Simulation summary

| compound | space group | system | functional | remark | result | experiment |
|---|---|---|---|---|---|---|
| InGaO3 | R3c | -1.5% biaxial strain in the (0001) plane | DFT (PBEsol) | - | ΔE vs. the undeformed cell 6.472 meV atom⁻¹; average in-plane stress (tensile positive) -6.077 GPa | - |
| silica (SiO₂) | P6₅22, No. 179 | - | DFT (PBE) | - | average volume per atom 18.4 Å3/atom | SiO2 (P3221): volume = 12.56 Å³/atom (298 K, diffraction) |
| Al₃NAs₂ | I4̄m2, No. 119 | - | PET-OMat-S (machine-learned potential) | - | elastic modulus C44 69.19 GPa; isotropic Poisson ratio (VRH) 0.249; empirical Vickers hardness estimate 8.275 GPa; longitudinal wave velocity of the polycrystalline aggregate 6.630 km/s; transverse elastic wave velocity in the polycrystal 3.834 km/s; θD from elastic constants 481.9 K | - |
| TiOCl | - | sheet | HSE06 hybrid DFT | doubtful: this k-mesh is coarse for a metal | electron work function 5.00 eV | - |
| InGa₂BN₄ | Cm, No. 8 | - | SevenNet-0 (machine-learned potential) | - | average volume per atom 11.1 Å3/atom | - |
| Pb₂Al | I4/mmm, No. 139 | - | DFT (PBE) | doubtful | Fermi-surface average of vF 9.008 10⁵ m/s | - |
| CoNi₃Si₈ | Pm3̄m, No. 221 | shear strain of +6.75% between the [001] and [110] directions | DFT (PBE) | doubtful | average DOS within approximately ±0.4 eV of the Fermi level 0.214 states/eV per atom | - |
| ordered WS₀.₅Se₁.₅ | - | freestanding sheet | DFT (PBE) | doubtful | IP 5.07 eV | - |
| Hf₃Se₄Te₂ | P3m1, No. 156 | - | PET-OMAD-S (machine-learned potential) | doubtful: it includes the strain energy of another functional's geometry | ΔHf -1.14 eV per atom | - |
| germanium nitride (Ge₃N₄) | I4̄3d, No. 220 | biaxial ε∥ = -1.5%, (111) plane | PET-OMAD-S (machine-learned potential) | - | average volume per atom 11.0 Å3/atom | - |
| ordered In₀.₂Al₀.₂Ga₀.₆Sb | Pm, No. 6 | +3% uniaxial deformation along [001] | CHGNet 0.3.0 (machine-learned potential) | - | average volume per atom 31.2 Å3/atom | - |
| Al₂CS | R3m, No. 160 | +2% uniaxial deformation along [112̄0] | PBE0 | - | calculated bandgap 2.25 eV | - |
| ordered Hf₀.₄Zr₀.₆O₂ | C2/m, No. 12 | shear strain of +3% between the [001] and [010] directions | DFT (PBEsol) | - | ΔE vs. the undeformed cell 2.113 meV atom⁻¹; shear stress τ 2.109 GPa | - |
| PtSTe | Cm | - | DFT (PBEsol) | - | ΔHf -0.27 eV per atom | - |
| Sc₂Ge₂Te₅ | P3̄m1, No. 164 | +2.4% uniaxial deformation along [112̄0] | rev-vdW-DF2 | doubtful | c 16.94 Å | - |
| BaSrTi2O6 | P4/mmm | -1.2% biaxial strain in the (100) plane | rigid-ion Morse (force field) | - | average volume per atom 12.3 Å3/atom | - |